At the WC level, the (100) Al5 Co1 Cu4 surface in C2/m, no. 12 (15.0 Å thick film) shows a theoretical band gap of 0.0 eV.

At the HSE06 level, Cr1 Mo1 Nb1 Ta1 in F-43m, no. 216 shows a theoretical band gap of 0.0 eV.

At the HSEsol level, TiAu2Zn2 in Cmcm shows a theoretical band gap of 0.0 eV.

According to HISS, AgIr2Cu21 in P2/m has a theoretical band gap of 0.0 eV.

According to HSE06, Al3 Nb5 in I4/mcm, no. 140 has a theoretical band gap of 0.0 eV.

At the HISS+SOC level, In2 P1 Sb1 in Cm, no. 8 shows a theoretical band gap of 0.7 eV.

At the HSE06 level, the (110) surface of SrPbSe2 in P4/mmm (15.4 Å film) shows a theoretical band gap of 1.4 eV.

At the LDA level, the (110) surface of SnSeTe in Pnma (7.8 Å film) shows a theoretical band gap of 0.0 eV.

According to HSE06, the (001) Na1 O2 surface in Pa-3, no. 205 (10.9 Å thick film) has a theoretical band gap of 2.3 eV.

According to HSE06, the (10-10) P1 Ru1 Ti1 surface in P-62m, no. 189 (21.5 Å thick film) has a theoretical band gap of 0.0 eV. Measurements on bulk P1 Ru1 Ti1 (P-62m) find a band gap of 0 eV (a metal, no gap).

At the HSE06 level, Cd2 Ga3 V1 Zn1 in C2/m, no. 12 shows a theoretical band gap of 0.0 eV.

At the HSEsol level, Rb2ZrCl4Br2 in C2/m shows a theoretical band gap of 4.5 eV. Experimentally, Rb2ZrCl4Br2 (alloy, Fm-3m) has an optical gap of 3.78 eV (optical band gap).

According to PBEsol, the (100) Ag1 Se2 Y1 surface in P-42$_{1}$m, no. 113 (6.6 Å thick film) has a theoretical band gap of 1.9 eV.

According to sX-LDA, a 2D sheet of At1 Hf1 N1 in Pmmn, no. 59 (1 ML) has a theoretical band gap of 1.6 eV.

According to MS0, Hf1 In1 Se2 in R3m, no. 160 has a theoretical band gap of 0.0 eV.

At the HISS level, Cu2 Se4 Sn1 Tl2 in Fmm2, no. 42 shows a theoretical band gap of 1.1 eV.